Calculated properties

Formula & Symmetry & Case & experiment & Theory & Remark & Result \\
\hline
ordered PtSi$_{1.5}$Ge$_{0.5}$ & Pm, No. 6 & - & - & MACE-MPA-0 (machine-learned potential) & - & bulk modulus B$_0$ 153 GPa \\
Ir$_2$CuSn & Fm$\bar{3}$m, No. 225 & - & - & GGA-PBEsol & without LO-TO splitting & highest-frequency Γ mode without LO–TO splitting 202 cm^-1 \\
AgTaSe$_3$ & Cmcm, No. 63 & - & - & r²SCAN & - & calculated density 8.166 g cm⁻³; mean nearest-neighbour (NN) spacing 2.618 angstrom; unit cell dimension a 3.542 angstrom; b-axis length 14.70 angstrom; lattice constant c 8.211 angstrom; average of the 8 shortest interatomic distances from the Ta site 2.701 angstrom \\
KAlSbH & R3m & - & - & PBEsol+SOC & - & calculated minimum direct band gap 1.645 eV \\
TiWPtAl3 & Amm2 & -1% uniaxial strain along [010] & - & PET-MAD-S 1.6 (machine-learned potential) & - & total energy per atom referenced to zero strain 0.503 meV/atom; uniaxial stress (+ tensile, − compressive) -1.069 GPa \\
Mn$_3$Ga$_2$Al & Cmmm, No. 65 & +3% shear, axes [010] and [001] & - & GGA-PBEsol & - & magnetic moment 1.2 μ_B/atom \\
Zr$_2$RuIn & P4/mmm, No. 123 & - & - & PET-OMat-S (machine-learned potential) & - & G$_{VRH}$ 29.48 GPa; modulus of elasticity (Hill average) 80.99 GPa; elastic stiffness c11 205.4 GPa; elastic stiffness c12 71.61 GPa; elastic stiffness c13 80.39 GPa; elastic stiffness c33 118.5 GPa \\
ordered Mg$_{0.25}$Zn$_{0.75}$O & Cmmm, No. 65 & -1.2% [100] uniaxial strain & - & r²SCAN & - & unit cell dimension a 5.948 angstrom; b-axis length 8.567 angstrom; lattice constant c 3.018 angstrom; calculated density 6.143 g cm⁻³; mean nearest-neighbour (NN) spacing 2.113 angstrom; minimum first-shell coordination distance d$_{min}$ of O 2.101 angstrom \\
Mg$_4$ZnCdO$_6$ & C2/m, No. 12 & - & - & LDA & - & mixing energy relative to Mg$_2$CdO$_3$ and Mg$_2$ZnO$_3$ in the P$\bar{3}$m1 structure 20.30 meV/atom \\
InAl$_2$NP$_2$ & P3m1, No. 156 & at 8 GPa & - & GGA-PBEsol & without LO-TO splitting & highest-frequency Γ mode without LO–TO splitting 726 cm^-1 \\
ordered PbS$_{0.2}$Se$_{0.2}$Te$_{0.6}$ & R3m, No. 160 & - & - & r²SCAN & doubtful & hole effective mass (harmonic mean over directions) 0.138 m_0 \\
chalcopyrite MgSiN2 & I-42d & +3% biaxial strain in the (001) plane & - & vdW-DF2 & - & average volume per atom 11 Å^3/atom \\
Ag6InSn & P-6m2 & - & - & GGA-PBEsol & - & density of states within about 0.2 eV of the Fermi energy 0.296 states/eV per atom; G$_{VRH}$ 31.68 GPa; modulus of elasticity (Hill average) 86.17 GPa; elastic stiffness c11 137.8 GPa; elastic stiffness c12 86.81 GPa; elastic stiffness c13 77.55 GPa \\
BeZn$_4$S$_3$Te$_2$ & R3m, No. 160 & +2% biaxial strain parallel to (10$\bar{1}$0), zero out-of-plane strain & - & GGA-PBEsol & - & calculated bandgap energy 0.3 eV \\
FeCo$_4$Mn & P6/mmm, No. 191 & uniaxial [0001] strain of +2.4%, laterally clamped & - & r²SCAN & doubtful & density of states within about 0.2 eV of the Fermi energy 0.894 states/eV per atom; spin polarization near the Fermi level -51.06 %; highest spin moment of any atom 3.998 Bohr magnetons; total energy per atom referenced to zero strain 6.409 meV/atom; uniaxial stress (+ tensile, − compressive) 5.731 GPa \\
BiTeBr & P21/m & - & BiTeBr (ambient-pressure layered phase, BiTeI type, P3m1): highest zone-centre phonon 152 cm⁻¹ (single crystal, 300 K, Raman spectroscopy) & r2SCAN+D3(BJ) & without LO-TO splitting & highest-frequency Γ mode without LO–TO splitting 157 cm^-1 \\